First-principles data

MACE-MPA-0 (machine-learned potential) predicts that Ni2Pd2CuAg (P-1) has an average volume per atom of 13.8 Å3/atom.
GGA-PBEsol gives pyrite-type PdN2 an average volume per atom of 9.5 Å3/atom.
HSE06+D3 predicts that InSiTe3 (C2/m) has an average volume per atom of 31.9 Å3/atom.
r2SCAN+SOC gives CaPt3Ga2 (P6/mmm) an average volume per atom of 17.7 Å3/atom.
r2SCAN+rVV10 gives ordered Mo0.75W0.25O3 (Cm) an average volume per atom of 12.3 Å3/atom.
SevenNet-l3i5 (machine-learned potential) predicts that Sr2NbSbO7 (Cm) has an average volume per atom of 14.5 Å3/atom.
GGA-PBEsol predicts that Zr2VCu3 (R-3m) has an average volume per atom of 15.0 Å3/atom.
Experiment gives Ca2SiO4 (P21/c) a volume of 12.32 Å³/atom (diffraction). HSE predicts that Ca2SiO4 (C2/c) has an average volume per atom of 13.6 Å3/atom.